DFT results

Calculations on HfTiZnIn (No. 99) with PET-OMat-S (machine-learned potential) yield an elastic constant C44 of 70.12 GPa, a Hill-averaged Poisson ratio of 0.311, a polycrystalline P-wave velocity of 4.135 km s⁻¹, a v_t (polycrystal) of 2.164 km s⁻¹ and an elastic Debye temperature θ_D of 271.6 K.
With PBEsol, we obtain for Ni2Zn2Ge (No. 164) an elastic constant C44 of 55.29 GPa, a Hill-averaged Poisson ratio of 0.315, a polycrystalline P-wave velocity of 5.246 km s⁻¹, a v_t (polycrystal) of 2.725 km s⁻¹ and an elastic Debye temperature θ_D of 383.1 K.
With PET-OMat-S (machine-learned potential), we obtain for HfTaCu (No. 123) an elastic constant C44 of 80.59 GPa, a Hill-averaged Poisson ratio of 0.342, a polycrystalline P-wave velocity of 3.981 km s⁻¹, a v_t (polycrystal) of 1.953 km s⁻¹ and an elastic Debye temperature θ_D of 251.4 K.
Calculations on Ba3Ag2Cd2As4 (P-3m1) with PBEsol yield an elastic constant C44 of 27.03 GPa, a Hill-averaged Poisson ratio of 0.253, a polycrystalline P-wave velocity of 3.785 km s⁻¹, a v_t (polycrystal) of 2.176 km s⁻¹ and an elastic Debye temperature θ_D of 240.8 K.
With PET-OMat-S (machine-learned potential), we obtain for AgCu2Cl4 (I-4) an elastic constant C44 of 8.95 GPa, a Hill-averaged Poisson ratio of 0.319, a polycrystalline P-wave velocity of 2.359 km s⁻¹, a v_t (polycrystal) of 1.216 km s⁻¹ and an elastic Debye temperature θ_D of 139.1 K.
With PET-OMat-S (machine-learned potential), we obtain for HfRh2Cu (No. 123) an elastic constant C44 of 104.5 GPa, a Hill-averaged Poisson ratio of 0.329, a polycrystalline P-wave velocity of 4.732 km s⁻¹, a v_t (polycrystal) of 2.390 km s⁻¹ and an elastic Debye temperature θ_D of 324.5 K.
With MACE-MPA-0 (machine-learned potential), we obtain for Mg2HgZnS4 (No. 121) an elastic constant C44 of 30.56 GPa, a Hill-averaged Poisson ratio of 0.338, a polycrystalline P-wave velocity of 4.661 km s⁻¹, a v_t (polycrystal) of 2.306 km s⁻¹ and an elastic Debye temperature θ_D of 269.9 K.
With PET-MAD-S 1.6 (machine-learned potential), we obtain for Na2AgPO4 (No. 121) an elastic constant C44 of 26.18 GPa, a Hill-averaged Poisson ratio of 0.356, a polycrystalline P-wave velocity of 5.085 km s⁻¹, a v_t (polycrystal) of 2.406 km s⁻¹ and an elastic Debye temperature θ_D of 337.6 K.
Calculations on RuNiAl2 (Fm-3m) with PBEsol yield an elastic constant C44 of 123.8 GPa, a Hill-averaged Poisson ratio of 0.296, a polycrystalline P-wave velocity of 6.695 km s⁻¹, a v_t (polycrystal) of 3.605 km s⁻¹ and an elastic Debye temperature θ_D of 516.9 K.
Calculations on MoNi3 (P63/mmc) with SevenNet-0 (machine-learned potential) yield an elastic constant C44 of 49.29 GPa, a Hill-averaged Poisson ratio of 0.371, a polycrystalline P-wave velocity of 5.519 km s⁻¹, a v_t (polycrystal) of 2.498 km s⁻¹ and an elastic Debye temperature θ_D of 367.6 K.
Calculations on CaPdGe (No. 194) with MACE-MPA-0 (machine-learned potential) yield an elastic constant C44 of 31.98 GPa, a Hill-averaged Poisson ratio of 0.296, a polycrystalline P-wave velocity of 3.969 km s⁻¹, a v_t (polycrystal) of 2.138 km s⁻¹ and an elastic Debye temperature θ_D of 255.3 K.
Calculations on AuPbAs (No. 156) with SevenNet-l3i5 (machine-learned potential) yield an elastic constant C44 of 6.26 GPa, a Hill-averaged Poisson ratio of 0.441, a polycrystalline P-wave velocity of 2.392 km s⁻¹, a v_t (polycrystal) of 0.776 km s⁻¹ and an elastic Debye temperature θ_D of 90.19 K.
Calculations on AgNi7 (No. 123) with EAM (force field) yield an elastic constant C44 of 77.11 GPa, a Hill-averaged Poisson ratio of 0.315, a polycrystalline P-wave velocity of 4.945 km s⁻¹, a v_t (polycrystal) of 2.567 km s⁻¹ and an elastic Debye temperature θ_D of 375.6 K.
With PBEsol, we obtain for RbOsF6 (No. 166) an elastic constant C44 of 4.59 GPa, a largest local magnetic moment (spin contribution) of 1.587 μ_B, a Hill-averaged Poisson ratio of 0.303, a polycrystalline P-wave velocity of 2.187 km s⁻¹, a v_t (polycrystal) of 1.162 km s⁻¹ and an elastic Debye temperature θ_D of 150.6 K.
With PBEsol, we obtain for K2HgTe (Fm-3m) an elastic constant C44 of 13.77 GPa, a Hill-averaged Poisson ratio of 0.236, a polycrystalline P-wave velocity of 2.544 km s⁻¹, a v_t (polycrystal) of 1.495 km s⁻¹ and an elastic Debye temperature θ_D of 152.4 K.
With PET-OMAD-S (machine-learned potential), we obtain for KNa3Pt2H4 (No. 115) an elastic constant C44 of 4.49 GPa, a Hill-averaged Poisson ratio of 0.326, a polycrystalline P-wave velocity of 2.563 km s⁻¹, a v_t (polycrystal) of 1.302 km s⁻¹ and an elastic Debye temperature θ_D of 164.5 K.
Calculations on Al5P4Sb (No. 82) with GFN1-xTB (tight binding) yield an elastic constant C44 of 44.44 GPa, a max. Γ phonon freq. (computed cell) of 413.8 cm^-1, a Hill-averaged Poisson ratio of 0.287, an empirically predicted hardness H_V of 5.123 GPa, a polycrystalline P-wave velocity of 6.267 km s⁻¹ and a v_t (polycrystal) of 3.425 km s⁻¹.
Calculations on ZrPdGa (No. 187) with PET-OMat-S (machine-learned potential) yield an elastic constant C44 of 40.96 GPa, a Hill-averaged Poisson ratio of 0.337, a polycrystalline P-wave velocity of 4.527 km s⁻¹, a v_t (polycrystal) of 2.245 km s⁻¹ and an elastic Debye temperature θ_D of 288.9 K.
With SevenNet-l3i5 (machine-learned potential), we obtain for Y4NbV3Si4 (No. 121) an elastic constant C44 of 37.37 GPa, a Hill-averaged Poisson ratio of 0.333, a polycrystalline P-wave velocity of 5.040 km s⁻¹, a v_t (polycrystal) of 2.523 km s⁻¹ and an elastic Debye temperature θ_D of 311.2 K.
With MACE-MPA-0 (machine-learned potential), we obtain for Mg3AlB8 (No. 191) an elastic constant C44 of 61.89 GPa, a Hill-averaged Poisson ratio of 0.254, a polycrystalline P-wave velocity of 10.80 km s⁻¹, a v_t (polycrystal) of 6.204 km s⁻¹ and an elastic Debye temperature θ_D of 982.6 K.
Calculations on MnRu3Ga2 (No. 164) with SevenNet-0 (machine-learned potential) yield an elastic constant C44 of 40.03 GPa, a Hill-averaged Poisson ratio of 0.388, a polycrystalline P-wave velocity of 5.046 km s⁻¹, a v_t (polycrystal) of 2.160 km s⁻¹ and an elastic Debye temperature θ_D of 303.7 K.
Calculations on YIrCoO6 (No. 149) with MACE-MPA-0 (machine-learned potential) (remark: not the ground state) yield an elastic constant C44 of 58.45 GPa, a Hill-averaged Poisson ratio of 0.337, a polycrystalline P-wave velocity of 5.533 km s⁻¹, a v_t (polycrystal) of 2.741 km s⁻¹ and an elastic Debye temperature θ_D of 398.2 K.
Calculations on BaSr2NiSi2O8 (P-3m1) with CAM-B3LYP yield an elastic constant C44 of 56.96 GPa, a largest local magnetic moment (spin contribution) of 1.788 μ_B, a Hill-averaged Poisson ratio of 0.266, a polycrystalline P-wave velocity of 6.308 km s⁻¹, a v_t (polycrystal) of 3.563 km s⁻¹ and an elastic Debye temperature θ_D of 500.2 K.
Calculations on Na5CuSb2 (R-3m) with PET-OMat-S+D3(BJ) (machine-learned potential) yield an elastic constant C44 of 4.71 GPa and a Hill-averaged Poisson ratio of 0.320.
In experiments on AgGaSe2 (I-42d), the C44 is 21.2 GPa (inelastic neutron scattering) and the Debye temperature is 156 K (chalcopyrite). Calculations on chalcopyrite AgGaSe2 (No. 122) with PET-OMAD-S (machine-learned potential) yield an elastic constant C44 of 15.99 GPa, a max. Γ phonon freq. (computed cell) of 233.8 cm^-1, a Hill-averaged Poisson ratio of 0.378, a polycrystalline P-wave velocity of 3.664 km s⁻¹, a v_t (polycrystal) of 1.625 km s⁻¹ and an elastic Debye temperature θ_D of 188.5 K.
Calculations on K2Zn2PAs (No. 187) with PET-OMat-S (machine-learned potential) yield an elastic constant C44 of 14.64 GPa, a Hill-averaged Poisson ratio of 0.196, a polycrystalline P-wave velocity of 4.506 km s⁻¹, a v_t (polycrystal) of 2.771 km s⁻¹ and an elastic Debye temperature θ_D of 306.4 K.
Calculations on Nb2MoPt (No. 225) with HSE06 yield an elastic constant C44 of 96.13 GPa and a Hill-averaged Poisson ratio of 0.374.
With PET-OMat-S (machine-learned potential), we obtain for CaIrCoSi2 (No. 119) an elastic constant C44 of 81.27 GPa, a Hill-averaged Poisson ratio of 0.236, a polycrystalline P-wave velocity of 5.716 km s⁻¹, a v_t (polycrystal) of 3.360 km s⁻¹ and an elastic Debye temperature θ_D of 439.5 K.
With MACE-MPA-0 (machine-learned potential), we obtain for BaLaIn4 (No. 191) an elastic constant C44 of 20.14 GPa, a max. Γ phonon freq. (computed cell) of 145.2 cm^-1, a Hill-averaged Poisson ratio of 0.228, a polycrystalline P-wave velocity of 2.802 km s⁻¹, a v_t (polycrystal) of 1.664 km s⁻¹ and an elastic Debye temperature θ_D of 172.9 K.
With MACE-MPA-0 (machine-learned potential), we obtain for PtZn2Cu4 (No. 139) an elastic constant C44 of 61.66 GPa, a Hill-averaged Poisson ratio of 0.331, a polycrystalline P-wave velocity of 4.361 km s⁻¹, a v_t (polycrystal) of 2.191 km s⁻¹ and an elastic Debye temperature θ_D of 300.2 K.
With SevenNet-0 (machine-learned potential), we obtain for SrCaAu2Ga2 (P-3m1) an elastic constant C44 of 12.91 GPa, a Hill-averaged Poisson ratio of 0.355, a polycrystalline P-wave velocity of 2.976 km s⁻¹, a v_t (polycrystal) of 1.413 km s⁻¹ and an elastic Debye temperature θ_D of 164.2 K.
With MACE-MPA-0 (machine-learned potential), we obtain for Rh2PdZn3 (P4/mmm) an elastic constant C44 of 89.22 GPa, a Hill-averaged Poisson ratio of 0.312, a polycrystalline P-wave velocity of 4.830 km s⁻¹, a v_t (polycrystal) of 2.523 km s⁻¹ and an elastic Debye temperature θ_D of 348.5 K.